Task: estimate the DFT-r2SCAN result for Hf6CNO (space group P312) (-3% uniaxial strain along [1-100]).
Answer: length of lattice vector a 5.493 Å, cell length c 5.180 Å, D_calc 13.40 g/cm³, average distance from each atom to its closest neighbor 2.228 Å, shortest O–neighbor distance in the first coordination shell 2.253 Å and maximum first-shell O–neighbour separation r_max 2.319 Å

Task: estimate the DFT-PBEsol result for Gd2MnFe2 (space group Immm, no. 71) (under an applied pressure of 2.5 GPa).
Answer: length of lattice vector a 3.709 Å, lattice constant b 5.054 Å, cell length c 8.862 Å, D_calc 9.619 g/cm³, average distance from each atom to its closest neighbor 2.488 Å and shortest Gd–neighbor distance in the first coordination shell 2.840 Å

Task: estimate the DFT-r2SCAN result for rutile ruthenium dioxide.
Answer: length of lattice vector a 4.480 Å, cell length c 3.106 Å, D_calc 7.087 g/cm³, average distance from each atom to its closest neighbor 1.935 Å, shortest O–neighbor distance in the first coordination shell 1.935 Å and maximum first-shell O–neighbour separation r_max 1.983 Å
In the lab, it shows a = 4.49, c = 3.106 Å and a density of 6.97 g/cm³ (rutile).

Task: estimate the DFT-r2SCAN result for ordered BeS0.5Se0.5 (space group P-4m2, no. 115) (under an applied pressure of 8 GPa).
Answer: length of lattice vector a 3.460 Å, cell length c 4.887 Å, D_calc 3.664 g/cm³, average distance from each atom to its closest neighbor 2.099 Å, shortest Be–neighbor distance in the first coordination shell 2.079 Å and maximum first-shell Be–neighbour separation r_max 2.158 Å

Q: What does DFT-HSE06 give for RbSrBi (space group P4/nmm)?
A: The length of lattice vector a is 5.741 Å, the cell length c is 8.782 Å, the D_calc is 4.383 g/cm³, the average distance from each atom to its closest neighbor is 3.499 Å and the mean shortest distance from Rb to any other atom is 3.724 Å.

Q: What does DFT-r2SCAN give for ordered Ga0.2Al0.8N (space group I-4, no. 82) (under an applied pressure of 2.5 GPa)?
A: The length of lattice vector a is 6.920 Å, the cell length c is 4.378 Å, the D_calc is 3.924 g/cm³, the average distance from each atom to its closest neighbor is 1.888 Å, the shortest N–neighbor distance in the first coordination shell is 1.880 Å and the maximum first-shell N–neighbour separation r_max is 1.949 Å.

Q: What does DFT-r2SCAN give for TaRu2Pt (space group I-4m2)?
A: The length of lattice vector a is 3.890 Å, the cell length c is 7.832 Å, the D_calc is 16.20 g/cm³ and the average distance from each atom to its closest neighbor is 2.751 Å.

Task: estimate the HSE06+D3 result for CuC2N3 (space group Cmcm) (+2% biaxial strain in the (001) plane).
Answer: length of lattice vector a 3.649 Å, lattice constant b 6.344 Å, D_calc 2.389 g/cm³, average distance from each atom to its closest neighbor 1.290 Å, shortest N–neighbor distance in the first coordination shell 1.163 Å and maximum first-shell N–neighbour separation r_max 1.280 Å
When CuC2N3 (Cmcm) is measured, a = 3.563, b = 6.111, c = 15.259 Å (293 K, powder X-ray diffraction, on the paper's own axes).